formula; symmetry; functional; remark; formation enthalpy [eV/atom]; experiment
hexagonal niobium diboride; -; revTPSS; -; -0.82; formation enthalpy -181 kJ/mol (298 K, direct synthesis calorimetry)
RbPb2Cl5; P21/c; HSE; -; -1.47; -
SrAuSi3; I4mm; r2SCANh; -; -0.37; -
BiSbTeSe₂; R3m; DFT-LDA; -; -0.27; -
TlCr5Se8; C2/m; RPBE; -; -0.52; -
Na₂ZnGe₂S₆; Cc; revTPSS; -; -0.74; -
TaFe2; P63/mmc; r2SCAN+D3; -; -0.09; formation enthalpy -13.8 kcal/mol (298 K)
Heusler Pd₂HfAl; -; vdW-DF2; -; -0.74; -
rock salt rubidium hydride; -; rev-vdW-DF2; -; -0.24; formation enthalpy -54.34 kJ/mol
rock salt lanthanum monosulphide; -; optB88-vdW; -; -2.31; formation enthalpy -455 kJ/mol (298 K, thermochemical tables)
α-copper(I) gallium oxide; -; r2SCANh; -; -1.54; -
stannite copper cadmium tin selenide; -; r2SCAN, corrected for spin-orbit coupling; -; -0.45; -
ErPt2; Fd-3m; revPBE; -; -1.09; formation enthalpy -323.3 kJ/mol (powder, direct synthesis calorimetry)
thorium oxide sulfide; P4/nmm; PBE0; -; -3.28; -
Mg₇Si₄O₁₄(OH)₂; C2; r2SCANh; -; -2.86; -
lithium perchlorate; Pnma; MACE-MPA-0 (a learned potential that was trained on PBE), at its own relaxed structure and not DFT's; -; -0.47; formation enthalpy -381 kJ/mol (298.15 K, evaluated thermochemical table)
SrCu₂O₂; I4₁/amd; PBE0; -; -1.46; -
InNbO4; P2/c; RPBE; -; -2.06; -
α-CdSO4; Pmn21; optB86b-vdW; -; -1.45; formation enthalpy -933.4 kJ/mol (single crystal, 298 K)
lutetium(III) nitride; Fm3̄m; vdW-DF-cx; -; -2.00; formation enthalpy -339 kJ/mol (rock salt)
TlTaS₃; Pnma; HSE; -; -0.88; -
hexagonal lanthanum tribromide; P6₃/m; MS2; -; -2.12; formation enthalpy -904.3 kJ/mol (298.15 K, quoted from Cordfunke and Konings' critical assessment)
tetragonal spinel lithium zinc niobate; -; DFT-LDA; -; -2.53; -
Heusler Co2MnSi; Fm-3m; RPBE; -; -0.43; formation enthalpy -169.6 kJ/mol (powder, 298 K, high-temperature direct synthesis calorimetry)
AgSbO3; Fd-3m; optB88-vdW; -; -1.10; -
tetragonal sodium tetrathiophosphate; -; optB86b-vdW; -; -0.95; -
rock salt yttrium(III) nitride; -; LAK; -; -1.81; formation enthalpy -299.2 kJ/mol (cubic, 298 K)
CaC2-type lutetium dicarbide; -; optB86b-vdW; -; -0.25; formation enthalpy -117 kJ/mol (298 K)
SrCrO4; P21/c; r2SCAN+D4; -; -2.59; formation enthalpy -1435 kJ/mol (monoclinic)
monoclinic CuO; C2/c; BEEF-vdW; -; -0.57; formation enthalpy -0.83951 eV/atom (single crystal, 298.15 K)
Nb₃Se₅Cl₇; P2₁/m; GGA-PBE; it relaxed far from the starting structure; -1.04; -
CuHg(SeO3)2; P21/c; revPBE; it relaxed far from the starting structure; -0.54; -